Benchmark for CaRh2O4 (Pnma)

Volume
- calculated, DFT-HSE06: 10.71 Å³/atom
- calculated, PBE0: 10.71 Å³/atom
- calculated, r²SCANh: 10.73 Å³/atom
- calculated, the learned potential PET-MAD, at its own relaxed structure and not DFT's: 10.9 Å³/atom
- calculated, r²SCAN+rVV10: 10.72 Å³/atom
- calculated, DFT-r2SCAN: 10.83 Å³/atom
- calculated, r²SCAN0: 10.6 Å³/atom
- expt.: 10.48 Å³/atom (diffraction)